Formula, Space group, Case, Method, Remark, Result, lab value
ZrPt3Si3Ge, Pm, +1% (001) biaxial strain, vdW-DF-cx, -, average DOS within approximately ±0.2 eV of the Fermi level 0.413 states/eV per atom, -
rhombohedral CsGeCl3, R3m, +0.75% biaxial strain in the (0001) plane, SevenNet-l3i5 (machine-learned potential), -, V/N 35.1 Å³/atom, -
Mn2AuGa, P4/mmm, -, DFT-LDA, doubtful: it includes the strain energy of another functional's geometry, formation enthalpy 0.20 eV atom⁻¹, -
CoAg, P4/nmm, -, DFT (PBE), -, frequency of the lowest Γ-point optical mode (negative values denote imaginary frequencies) 86.21 1/cm, -
TiFeTe4, P2/m, -, rVV10, -, a 6.404 angstrom; b lattice parameter 3.843 angstrom; c-axis length 6.442 angstrom; density 6.433 g/cm³; mean NN distance 2.686 angstrom; cell angle beta (conventional cell) 90.77 deg, -
Li2Sr6SbAsO12, R-3, +0.8% (11-20) biaxial strain, DFT (PBEsol), -, V/N 13.5 Å³/atom, -
Zr3Mo2N5, R-3m, at 4 GPa, DFT (PBEsol), -, relative volume change -1.290 %, -
lithium fluoride, -, -, DFT-LDA, -, static dielectric constant ε_0 8.0, static permittivity 8.9
TaN, P63/mmc, -, PET-OMat-S (machine-learned potential), -, Voigt–Reuss–Hill shear modulus 177.5 GPa; polycrystalline Young's modulus (Hill) 455.8 GPa; single-crystal elastic constant C11 581.6 GPa; single-crystal elastic constant C12 241.2 GPa; single-crystal elastic constant C13 234.8 GPa; single-crystal elastic constant C33 574.0 GPa, TaN (hcp): Young's modulus 575.6 GPa
MnSnCl6, R3, +3% (0001) biaxial strain, DFT-LDA, -, largest single-site spin moment (m_max) 4.726 Bohr magnetons, -
lutetium monotelluride, P6_3/mmc, -, DFT (PBEsol), -, average DOS within approximately ±0.2 eV of the Fermi level 0.781 states/eV per atom; average electron speed at the Fermi level 4.108 10⁵ m/s; energy relative to the rock-salt phase -55.01 meV atom⁻¹, -
SnSi7, P-43m, +1% uniaxial strain along [110], DFT (PBEsol), -, V/N 21.7 Å³/atom, -
aluminium arsenide, -, -4.5% (001) biaxial strain, DFT (PBEsol), -, V/N 21.9 Å³/atom, unstrained AlAs (F-43m): volume 22.67 Å³/atom (diffraction)
shandite Ni3Sn2S2, -, at p = 5 GPa, DFT (PBEsol), -, a 5.310 angstrom; c-axis length 12.89 angstrom; density 7.556 g/cm³; mean NN distance 2.299 angstrom; shortest center-to-vertex distance in the S coordination polyhedron 2.160 angstrom; longest S–X distance (X = first-shell neighbor) 2.160 angstrom, "Ni3Sn2S2 (R-3m) at ambient pressure: a = 5.471, c = 13.209 Å (powder neutron diffraction at room temperature); Ni3Sn2S2 (rhombohedral, R-3m) at ambient pressure: density 6.97 g/cm³ (calculated from X-ray cell)"
Ag2Cu7Sn2In, P3m1, -, DFT (PBEsol), doubtful: it includes the strain energy of another functional's geometry, formation enthalpy 0.04 eV atom⁻¹, -
In3GaSe3S, P3m1, -, PBE+D3(BJ), -, harmonic average of the effective mass of holes over crystal directions 0.152 m_e; Voigt–Reuss–Hill shear modulus 16.75 GPa; polycrystalline Young's modulus (Hill) 42.05 GPa; single-crystal elastic constant C11 71.58 GPa; single-crystal elastic constant C12 23.20 GPa, -
W3S5Se, -, "nanosheet, uniaxially strained by +0.75% along a shortest lattice vector", DFT (r2SCAN), -, calculated band gap 1.81 eV, -
MgCdHgSe3, P3m1, -1.6% biaxial strain in the (11-20) plane, DFT (r2SCAN), -, conduction-band effective mass 0.08 m_e, -
HfPtSi, F-43m, "(110) biaxial strain, ε_∥ = +2%, ε_⊥ = 0", DFT (PBE), -, static dielectric constant ε_0 20.4, -
dicopper tin trisulfide, Cc, -1% (001) biaxial strain, PET-OMat-S (machine-learned potential), -, E_strained − E_unstrained 1.577 meV atom⁻¹; mean biaxial stress (tension positive) -1.236 GPa, -
Ti2W3Cu, C2, at p = 3 GPa, DFT (PBEsol), -, a 5.118 angstrom; b lattice parameter 8.021 angstrom; c-axis length 4.967 angstrom; density 13.05 g/cm³; mean NN distance 2.614 angstrom; shortest center-to-vertex distance in the W coordination polyhedron 2.608 angstrom, -
AlBN2, P3m1, -4.5% (0001) biaxial strain, DFT (PBE), without LO-TO splitting, highest-frequency Γ mode without LO–TO splitting 1162 1/cm, -
Sc3Mn2FeO9, P-1, -, PBE+U, -, largest single-site spin moment (m_max) 4.290 Bohr magnetons, -
Ba2AsSbS6, Fm-3m, -, DFT-LDA, -, V/N 23.4 Å³/atom, -